LDA gives trigonal In$_{3}$Al$_{3}$PAs$_{5}$ (P3m1, trigonal) (+1.5% biaxial strain in the (0001) plane) a mean electron mass of 0.05 electron masses.
HSEsol predicts that tetragonal ordered Sc$_{0.5}$Ga$_{0.5}$N (P4/mmm, tetragonal) has a calculated smallest direct gap of 1.462 eV.
r²SCAN+D3(BJ) gives NbW2MoS8 (Pmm2) (+2% biaxial strain in the (010) plane) a density of states within about 0.4 eV of the Fermi level of 0.214 states/eV per atom, an energy relative to the unstrained cell of 12.03 meV/atom and a mean in-plane stress, positive in tension of 5.379 GPa.
RPBE gives a 2D slab of ordered W$_{0.5}$Mo$_{0.5}$O$_{3}$ (+0.75% biaxial strain in its plane) an energy relative to the unstrained cell of 1.475 meV/atom and a mean in-plane stress, positive in tension of 1.711 N/m.
rev-vdW-DF2 gives WMoTe4 (P-6m2) a volume of 25.4 Å³ per atom.
GGA-PBEsol gives orthorhombic TiNbO$_{4}$ (Pmn2$_{1}$, orthorhombic) (-2.4% biaxial strain in the (100) plane) a density of states within about 0.4 eV of the Fermi level of 0.484 states/eV per atom, an energy relative to the unstrained cell of 16.46 meV/atom and a mean in-plane stress, positive in tension of -9.431 GPa.
LDA gives rhombohedral InAlAsSb (R3m, rhombohedral) (remark: without LO-TO splitting) a top optical phonon of 351 cm⁻¹.
GGA-PBEsol gives Ni7Al2Pb2 (P-6m2) a volume of 13.6 Å³ per atom.
LDA predicts that 1T-SnSe$_{2}$ (P$\bar{3}$m1, trigonal) (at 8 GPa) (remark: without LO-TO splitting) has a top optical phonon of 245 cm⁻¹.
PBE+U predicts that BaSrCoO3 (C2/c) has a largest spin moment on one atom of 2.560 μB.
LDA gives tetragonal CoSbO$_{4}$ (I$\bar{4}$m2, tetragonal) (+1.6% biaxial strain in the (100) plane) (remark: doubtful) a net moment of 0.13 μB per atom.
r²SCAN gives trigonal Na$_{2}$CoFeO$_{4}$ (P$\bar{3}$m1, trigonal) a net moment of 0.80 μB per atom.
PBE+D3(BJ) predicts that CuVPCl (Fmm2) (remark: not the ground state) has a volume of 14.9 Å³ per atom.
HSE06 predicts that monoclinic TiGeSiO$_{6}$ (P2, monoclinic) has a calculated smallest direct gap of 6.090 eV.
SevenNet-0 (machine-learned potential) gives InAsAl2N4 (P-42m) a volume of 12.9 Å³ per atom.
r²SCAN predicts that K2NiO2 (I4/mmm) (remark: without LO-TO splitting) has a top optical phonon of 837 cm⁻¹.
GGA-PBEsol predicts that orthorhombic ordered Ba$_{0.5}$Sr$_{0.5}$F$_{2}$ (Pmn2$_{1}$, orthorhombic) has a calculated smallest direct gap of 6.620 eV.
PBE+U predicts that monoclinic Y$_{2}$CoCrO$_{6}$ (P2$_{1}$/c, monoclinic) has a volume of 11.0 Å³ per atom.
GGA-PBEsol gives tetragonal VN (I4/mmm, tetragonal) a net moment of 0.00 μB per atom.
PBE0 gives rutile SnO$_{2}$ (P4$_{2}$/mnm, tetragonal) a calculated band gap of 3.46 eV. As measured, it has a band gap of 3.54 eV (rutile, 298 K, direct).
GGA-PBEsol predicts that orthorhombic HfTa$_{3}$Si$_{4}$ (Pmmm, orthorhombic) has a longest distance from Hf to its first shell of neighbours of 3.001 Å.
GGA-PBEsol predicts that GaCuLi₂As₂ (#160) (P = 10 GPa) has a volume of 14.7 Å³ per atom.
PET-OMat-S (machine-learned potential) predicts that Bi2FeAlO6 (Fm-3m) has a lowest optical phonon at the zone centre (negative if imaginary) of -257.3 cm⁻¹.
GGA-PBEsol gives orthorhombic Si$_{2}$N$_{2}$O (Cmc2$_{1}$, orthorhombic) (-4.5% biaxial strain in the (001) plane, other dimensions held) a lowest optical phonon at the zone centre (negative if imaginary) of 204.9 cm⁻¹, a mean electronic relative permittivity of 3.528 and a long-wavelength refractive index (mean over directions) of 1.878. In experiments on unstrained Si2N2O (Cmc21), the refractive index is 1.74 (at 589 nm, least principal value).
PBEsol+U gives tetragonal TaSbO$_{5}$ (I4mm, tetragonal) a mean electron mass of 0.84 electron masses.
LDA gives monoclinic ordered Hf$_{0.5}$Zr$_{0.5}$O$_{2}$ (Pc, monoclinic) a hole mass (harmonic mean over directions) of 1.775 m_e.
PBEsol0 predicts that rhombohedral ordered AlAs$_{0.5}$Sb$_{0.5}$ (R3m, rhombohedral) (+1.5% biaxial strain in the (0001) plane) has a calculated smallest direct gap of 1.706 eV.
PET-OMat-S (machine-learned potential) gives hexagonal CrFeB$_{4}$ (P$\bar{6}$m2, hexagonal) (+2% uniaxial strain along [1-100], other dimensions held) an energy relative to the unstrained cell of 4.096 meV/atom and a uniaxial stress, positive in tension of 8.275 GPa.
GGA-PBE gives rhombohedral Cs$_{4}$BaBr$_{6}$ (R$\bar{3}$c, rhombohedral) (+3.6% uniaxial strain along [11-20], other dimensions held) a mean electron mass of 0.39 electron masses.
GGA-PBEsol gives orthorhombic Pb$_{2}$ZrTiO$_{6}$ (Amm2, orthorhombic) (+2.25% biaxial strain in the (001) plane, other dimensions held) a mean distance to the nearest neighbour of 2.048 Å, a shortest distance from Pb to its first shell of neighbours of 2.421 Å and a longest distance from Pb to its first shell of neighbours of 3.075 Å.
GGA-PBE gives orthorhombic ordered Sn$_{0.25}$Si$_{0.75}$C (Amm2, orthorhombic) a mean electron mass of 0.30 electron masses.
MACE-MPA-0 (machine-learned potential) predicts that trigonal SiPI (P3m1, trigonal) (remark: doubtful: it includes the strain energy of another functional's geometry) has an energy of formation of -0.02 eV per atom.